Simulation summary

Crystal; Symmetry; Case; Theory; Remark; Result; experimental value
CsK₂Cu₃As₂; R3̄m, no. 166; at 8 gigapascals; r²SCAN; doubtful; static ε_r 11.2; -
Ni₂AgSn₂; P3m1, no. 156; -; GGA-PBEsol; -; bulk modulus B 125 GPa; -
In₄P₃As; R3m, no. 160; -; LC-ωPBE; -; calculated lowest direct bandgap 5.316 eV; -
VGaO3; R-3; -; AM05; -; "near-Fermi-level density of states (DOS, window half-width ≈ 0.2 eV) 0.623 states/eV per atom; spin polarisation near the Fermi level 99.99 %; largest on-site spin moment 1.792 μ_B"; -
Ag2InSn; Amm2; -; SevenNet-l3i5 (machine-learned potential); -; lowest zone-center optical phonon frequency (negative if imaginary) 36.93 1/cm; -
KY₂NbO₆; R3, no. 146; -; GGA-PBEsol; -; bulk modulus B 114 GPa; -
AlAs (aluminium arsenide); Pa3̄, no. 205; -; GGA-PBEsol; -; V/N 20.9 Å^3/atom; AlAs (F-43m): volume 22.67 Å³/atom (diffraction)
Sn₅PbSi₄Ge₂; P1, no. 1; -; r²SCAN; -; "highest zone-center phonon frequency of the computed cell 380.4 1/cm; mixing enthalpy with respect to Imm2 Sn₃Si₂Ge and Imm2 Pb₃Si₂Ge 7.669 meV atom⁻¹"; -
Ca₂LaBiO₆; R3̄, no. 148; -; SevenNet-l3i5 (machine-learned potential); without LO-TO splitting; highest-frequency Γ mode without LO–TO splitting 579 1/cm; -
CaNb₂Ir₂; I4/mmm, no. 139; -; rSCAN; -; enthalpy of formation -0.56 eV per atom; -
MgCd₂S₃; P3m1, no. 156; (0001)-plane biaxial strain: +3.6%, cell clamped out of plane; GGA-PBEsol; -; "avg. NN distance r_NN 2.535 angstrom; minimum first-shell distance around Cd 2.566 angstrom; longest Cd bond length in the first coordination shell 2.580 angstrom"; -
HgCd3STe3; R3m; -; rev-vdW-DF2; without LO-TO splitting; highest-frequency Γ mode without LO–TO splitting 252 1/cm; -
Hf₄S₅Te₃; Pm, no. 6; -0.8% strain applied along the [100] axis; HISS+SOC; doubtful; calculated lowest direct bandgap 0.560 eV; -
Zr2TiNb6; Fmmm; at 9 GPa; LDA; -; calculated VBM–CBM gap 0.00 eV; -
Rb₂H₂Te; C2/c, no. 15; -; optB86b-vdW; -; calculated VBM–CBM gap 3.00 eV; -
CaAu₅; F4̄3m, no. 216; -; GGA-PBEsol; -; "electron-phonon mass enhancement parameter λ 0.413; conduction-electron mean free path at 300 K 8.382 nm"; -
SrZrO₃ (strontium zirconium oxide); P2₁/m, no. 11; -; r²SCAN+D3(BJ)-ATM; -; "ε_∞ (isotropic average) 3.104; orientationally averaged refractive index in the long-wavelength limit 1.762"; -
Ni₇Cu; Fm3̄m, no. 225; cell parameters taken from Ni₇Ag; SCAN; -; "near-Fermi-level density of states (DOS, window half-width ≈ 0.2 eV) 1.135 states/eV per atom; spin polarisation near the Fermi level -76.84 %; largest on-site spin moment 0.823 μ_B"; -
IrCu2Al3; Cmmm; -; PET-OMat-S (machine-learned potential); -; V/N 13.4 Å^3/atom; -
NiTe; R-3m; +2% uniaxial strain along [1-100]; rVV10; -; lowest zone-center optical phonon frequency (negative if imaginary) 71.97 1/cm; -
Mn₈SeTe₇; P3m1, no. 156; -; r²SCAN+rVV10; not the ground state; enthalpy of formation -0.55 eV per atom; -
NbV₃O₁₀; Pm, no. 6; -; rVV10; doubtful; electron effective mass m* 1.73 m_0; -
Ag₂CO₃ (silver(I) carbonate); P2₁/m, no. 11; sheared by +0.75% between the [001] and [010] axes; vdW-DF; -; "E_strained − E_unstrained 0.056 meV atom⁻¹; stress in shear 0.165 GPa"; -
Ag2Ga2SeSTe2; C2; -; GW (G0W0 from r²SCAN); -; calculated lowest direct bandgap 1.476 eV; -
GeTe₂ (germanium ditelluride); P6₃mc, no. 186; -; rVV10; -; lowest zone-center optical phonon frequency (negative if imaginary) -32.84 1/cm; -
MgHgO₂; Pmmn, no. 59; -; GGA-PBEsol; -; lowest zone-center optical phonon frequency (negative if imaginary) 44.65 1/cm; -
Cd₂Hg₃S₃Se₂; Imm2, no. 44; ε_biax = +2.4% in the (001) plane; HSE; -; "calculated lowest direct bandgap 0.654 eV; E_strained − E_unstrained 4.464 meV atom⁻¹; mean biaxial stress (tension positive) 1.088 GPa"; -
B2 ruthenium monoaluminide; Pm3̄m, no. 221; ε_biax = +1% in the (110) plane; GGA-PBEsol; -; calculated VBM–CBM gap 0.00 eV; unstrained RuAl (Pm-3m): band gap 0 eV (metallic, no gap)
CaNiAlSi2; I-4m2; on the lattice of CaPdAlSi2; HSE; without LO-TO splitting; highest-frequency Γ mode without LO–TO splitting 391 1/cm; -
SrAuPdSi₂; I4̄m2, no. 119; -; PET-OMAD-S (machine-learned potential); -; enthalpy of formation -0.68 eV per atom; -
CsVS2; C2/c; -; r²SCAN; "doubtful; without LO-TO splitting"; highest-frequency Γ mode without LO–TO splitting 461 1/cm; -
Al₄P₃As; R3m, no. 160; ε_biax = -1.5% in the (0001) plane; r²SCAN; -; "lowest zone-center optical phonon frequency (negative if imaginary) 73.45 1/cm; lattice thermal conductivity (κ_xx + κ_yy + κ_zz)/3 at 300 K 59.00 W/m-K; phonon thermal conductivity κ_ph in the plane normal to c at 300 K 70.26 W/m-K; lattice thermal conductivity (κ_xx + κ_yy + κ_zz)/3 at 300 K with one isotope per element 59.00 W/m-K"; -